Computed values

We ran DFT-HSE06 on BeGaAlO4 (Pnma) and found that its theoretical min. direct gap is 6.51 eV. We ran strained cells' levels (r²SCAN, without spin-orbit coupling) on AlSb (aluminum antimonide) (F-43m) and found that its electron DP constant is 2.3 eV. When ordered MoGe0.75Si0.25 (R3) is calculated with phonons alone in r²SCAN, at 300 K, the electron λ_mfp (300 K, r2SCAN) is 1.5 nm. We ran r²SCAN+rVV10 on Sc2Ge2Se5 (P-3m1) and found that its mass density is 4.98 g/cm3, its energy relative to competing phases is 96 meV/atom and its E_coh per atom is 4.45 eV/atom. When M'-YTaO4 (P2/c) is calculated with PBE0, the E_form is -3.42 eV/atom. As measured, it has a formation enthalpy of -2067 kJ/mol (M' monoclinic, powder, 298 K, oxide melt solution calorimetry with literature oxide enthalpies). We ran DFT-r2SCAN on Ga4Si3P3N13 (P-43n) and found that its E_form is -0.79 eV/atom. We ran r²SCAN with the coupling to phonons on LiSc2O3 (C2/m) (spin-orbit: if heavy) and found that its linear specific heat coefficient γel (r2SCAN, incl. any SOC correction) is 8.89 mJ/(mol K²). When B5CN4 (I-4m2) is calculated with DFT-r2SCAN, the modulus of elasticity in shear is 368 GPa and the elastic modulus is 828 GPa. When stibioclaudetite (SbAsO3) is calculated with r²SCAN, of the electrons alone, at long wavelengths, the birefringence magnitude is 0.135 and the refractive index is 2.055. We ran DFT-r2SCAN on Fe3Ni (Fm-3m) and found that its total magnetic moment per atom is 2.35 Bohr magnetons per atom. We ran DFT-r2SCAN on La2ZnO2 (lanthanum zinc oxide) (I4/mmm) and found that its mass density is 5.69 g/cm3, its energy relative to competing phases is 92 meV/atom, its E_coh per atom is 5.49 eV/atom and its electronic density of states at the Fermi level N(EF) is 0.50 per eV per atom. We ran DFT-PBEsol on Al2SnO5 (aluminum tin oxide) (Cm) (temperature: 300, grain: 20) and found that its maximum directional κ_lat at room temperature from the phonon BTE with PBEsol force constants is 33.89 W/mK, its average lattice thermal conductivity of the isotopically pure crystal at room temperature (BTE, PBEsol) is 20.74 W/mK, its τ_4ph⁻¹/τ_tot⁻¹ of heat-carrying modes (300 K, BTE, PBEsol) is 5.6 %, its phonon mean free path at 50% cumulative lattice thermal conductivity at room temperature (BTE, PBEsol) is 57.8 nm, its a-axis lattice thermal conductivity at room temperature (BTE, PBEsol) is 12.37 W/mK and its κL along b at room temperature (BTE, PBEsol) is 33.89 W/mK.